First-principles data

compound  space group  system  method  remark  atomic volume [Å³ per atom]  measured
Fe2Ta  #227  -  PBEsol  -  12.5  -
NbTiSr2O6  #123  -  PBE  -  12.8  -
Ti3SrBa2O9  #38  -  rigid-ion Morse (force field)  doubtful  12.6  -
ordered ScAl0.5Ga0.5O3  #146  -  PET-OMat-S (machine-learned potential)  -  10.6  -
Ba4CaO5  I4/mmm  -  PET-OMat-S+D3(BJ) (machine-learned potential)  -  20.3  -
Al2GaPAs2  #156  -1.5% uniaxial strain along [0001]  PBE  -  22.4  -
ZrMoS4  #187  -  PBE+D3(BJ)  -  19.3  -
HInO2  Pmn21  -3.6% biaxial strain in the (001) plane  PBE  -  10.0  unstrained HInO2 (Pmn21): volume 9.80 Å³/atom (diffraction)